DFT results

vanadium molybdenum chromium nitride VMo2CrN4 (space group P-6m2, No. 187), (11-20) surface, film thickness 4.1 Å
functional: hybrid DFT (HSE06)
work function Φ: 4.07 eV

strontium aluminum oxide SrAl4O7 (space group C2/c, No. 15), Mn(Al) (site 1 of 2), 1 in every 8 substituted
functional: DFT (r2SCAN)
substitutional energy: 3.80 eV

intermetallic TiTaCu(100) surface (space group P4/nmm, No. 129), film thickness 9.5 Å
functional: WC
mean density of states in a window of roughly ±0.2 eV centred on E_F: 1.027 states/eV per atom

chromium gallium carbide Cr2GaC (space group R3m, No. 160)
functional: PET-OMat-S (machine-learned potential)
mean atomic volume: 11.2 Å3/atom

intermetallic TaZn8 (space group I4/mmm, No. 139)
functional: DFT (PBEsol)
lowest zone-centre optic mode frequency (negative when imaginary): 74.24 cm^-1

TiSiO4 (space group P-421m), (001) surface, 17.1 Å film
functional: DFT (LDA)
remark: doubtful: it includes the strain energy of another functional's geometry
specific surface energy: 2.48 J m⁻²

intermetallic MnNi2Zn (space group Fm-3m, No. 225), Ni(Mn)×, calculated in a cell of 32 atoms
functional: PBEsol+DMFT
largest lasting magnetic moment of any d shell in the paramagnetic regime: 3.520 Bohr magnetons
largest instantaneous d-shell magnetic moment: 3.666 Bohr magnetons

strontium copper phosphide SrCuP (space group P-6m2, No. 187)
functional: DFT (r2SCAN)
lattice parameter along the a axis: 4.072 Å
lattice parameter c: 4.338 Å

intermetallic NbIr3Al2 (space group P4/mmm, No. 123)
functional: DFT (r2SCAN)
mean density of states in a window of roughly ±0.4 eV centred on E_F: 0.311 states/eV per atom

intermetallic Ni2Cu5 (space group Immm, No. 71)
functional: DFT (r2SCAN)
mean atomic volume: 11.1 Å3/atom

ordered BaPt3Sn0.5Ge0.5 (space group C2/m, No. 12), H(i)×, calculated in a cell of 30 atoms
functional: mBEEF
mean density of states in a window of roughly ±0.4 eV centred on E_F: 0.330 states/eV per atom

MgAg2TeSe4 (space group Imma)
functional: DFT (PBEsol)
remark: without LO-TO splitting
maximum zone-center phonon frequency (no LO-TO splitting): 233 cm^-1

ordered In0.75Ga0.25P (space group Pm, No. 6), Ru(Ga), 1 in every 4 substituted
functional: hybrid DFT (HSE06)
remark: doubtful: the cell isn't fully relaxed
calculated largest energy gap near the Fermi level: 0.477 eV
calculated electronic gap between occupied and empty levels: 0.477 eV
net spin magnetic moment per cell: 1 Bohr magnetons
maximum local spin moment: 0.483 Bohr magnetons
experimental value: In0.75Ga0.25P (P63mc): band gap 1.6 eV (nanostructure, 10 K, photoluminescence assigned to band-to-band emission)

intermetallic Ca2Ag5Zn5 (space group Pmmm, No. 47), Sr(Ca) (next to 10 Ag and 8 Zn), 1 in every 4 substituted
functional: DFT (PBEsol)
mean density of states in a window of roughly ±0.4 eV centred on E_F: 0.427 states/eV per atom

ordered PbS0.5Se0.5 (space group I41/amd, No. 141)
functional: hybrid DFT (HSE06)
calculated E_g: 0.80 eV
experimental value: PbS0.5Se0.5 (alloy, Fm-3m): band gap 0.33 eV (300 K)

intermetallic Mn2CoZn (space group P4mm, No. 99)
functional: MACE-MPA-0 (machine-learned potential)
remark: without LO-TO splitting
maximum zone-center phonon frequency (no LO-TO splitting): 194 cm^-1